Computed values

At the r2SCAN level, MgHg3S2Te2 (space group R3m) (-1% biaxial strain in the (0001) plane) shows an average volume per atom of 30 Å^3/atom. At the HSE06+D3(BJ) level, In5GaSe3S3 (space group P3m1) (+2.25% biaxial strain in the (0001) plane) shows an average volume per atom of 27 Å^3/atom. At the HSE06+D3(BJ) level, SnSTe (space group P63mc) (+2% uniaxial strain along [1-100]) shows an average volume per atom of 25 Å^3/atom. According to r2SCAN, Ag2ZnSiO4 (space group Pc) has an average volume per atom of 13 Å^3/atom. Experimentally, it has a volume of 12.98 Å³/atom (diffraction). According to PBEsol, SrZnOTe (space group P63mc) has an average volume per atom of 23 Å^3/atom. According to r2SCAN, PdAuIn2 (space group P4/mmm) (at 10 GPa) has an average volume per atom of 17 Å^3/atom. At the PBEsol level, ZrTiTa4Mo6 (space group C2/m) (at 7.5 GPa) shows an average volume per atom of 16 Å^3/atom. According to HISS, platinum monoboride (space group Cmcm) has an average volume per atom of 11 Å^3/atom. Experimentally, PtB (P63/mmc) has a volume of 9.91 Å³/atom (diffraction). According to SevenNet-l3i5 (machine-learned potential), In4AlP4As (space group Imm2) has an average volume per atom of 26 Å^3/atom. According to r²SCAN+D3(BJ)-ATM, Cs2NbOF5 (space group I4mm) has an average volume per atom of 21 Å^3/atom. According to vdW-DF-C09, AlB3N4 (space group Cm) (-0.8% uniaxial strain along [100]) has an average volume per atom of 8 Å^3/atom. At the PBEsol level, magnesite (magnesium carbonate) (space group R-3c) (+0.75% biaxial strain in the (0001) plane) shows an average volume per atom of 9 Å^3/atom. Experimentally, unstrained MgCO3 (R-3c) has a volume of 9.32 Å³/atom (diffraction). According to r2SCAN, TiNbCN (space group P-3m1) has an average volume per atom of 11 Å^3/atom. At the HSE06 level, Ti2Rh (space group I4/mmm) (-2% uniaxial strain along [001]) shows an average volume per atom of 15 Å^3/atom. According to PBEsol, CuNbVO6 (space group P1) has an average volume per atom of 13 Å^3/atom. According to r2SCAN, indium orthotantalate (space group Cmmm) (+2% uniaxial strain along [100]) has an average volume per atom of 13 Å^3/atom. Experimentally, unstrained InTaO4 (P2/c) has a volume of 11.98 Å³/atom (diffraction).